Computed values

V5Fe in Cmmm, orthorhombic by PBEsol+DMFT → largest persistent d-electron local moment in the paramagnet 0.208 μB, maximum instantaneous local moment of a d shell 1.888 μB, mass enhancement factor 1.295
C12H28NiP2Se4 in P2_1/c, monoclinic, at 1.5 GPa by LDA (remark: doubtful) → hole effective mass mh* harmonically averaged over directions 8.218 m_0
Rb2AgBiBr6 in Fm-3m, cubic by r2SCAN → cell parameter a 11.28 Å, density ρ 4.478 g/cm^3, mean nearest-neighbour distance 3.037 Å, minimum first-shell distance around Ag 2.792 Å, d_max from Ag to its first coordination shell 2.792 Å
Al2SbP in I-42d, tetragonal, at 2 GPa by PET-OMat-S+D3(BJ) (machine-learned potential) → mean atomic volume 24.7 Å^3/atom
Ti3NbCu2 in P4/mmm, tetragonal, +2.4% biaxial strain in the (100) plane by vdW-DF-C09 → theoretical energy gap 0.00 eV
Hf3SnS7Se in P3m1 by HSE06+D3(BJ) → theoretical energy gap 1.15 eV
Ba5SSe4 in Immm, orthorhombic by PBEsol → hole effective mass mh* harmonically averaged over directions 0.479 m_0
Na2Li2MgZnTe4 in Cm, monoclinic, +1.2% uniaxial strain along [010] by r2SCAN+rVV10 → hole effective mass mh* harmonically averaged over directions 0.584 m_0, strain energy per atom 0.552 meV atom⁻¹, longitudinal stress in uniaxial tension (+) or compression (−) 0.548 GPa
CsAs4N3O6 in P6/mmm, hexagonal, +3.6% shear strain between [1-100] and [11-20] by GAM (remark: doubtful) → hole effective mass mh* harmonically averaged over directions 2.972 m_0
RhPtAl2 in P4/mmm, tetragonal by r2SCAN → mean atomic volume 13.8 Å^3/atom
CdTiO3 in Pmc2_1, orthorhombic by HSE06 → theoretical energy gap 3.82 eV; vs measured: CdTiO3 (phase not stated): band gap 2.8 eV
RuAu2O5 in I4mm by RPA@r2SCAN → formation energy from the elements -0.16 eV per atom
MgZrF6 in P4/mmm, +2.4% biaxial strain in the (001) plane, other dimensions held by PBE0 → theoretical energy gap 2.60 eV
M-YNbO4 by rev-vdW-DF2 → theoretical energy gap 3.71 eV; vs measured: band gap 4.55 eV (monoclinic fergusonite, powder, UV-vis diffuse reflectance)
Ru7RhNi2 in P3m1, trigonal by r2SCAN → formation energy from the elements 0.08 eV per atom
AgSn2Se3 in C2/m, monoclinic, C2/m order by r2SCAN → electronic density of states near the Fermi level (within about 0.4 eV) 0.354 states/eV per atom, energy relative to the Immm ordering 6.998 meV atom⁻¹